How well do first-principles methods describe NaPbB5O9 (P21/c)?

Volume: experiment: 11.02 Å³/atom (296 K, diffraction) | calculated: r²SCAN 11.07 Å³/atom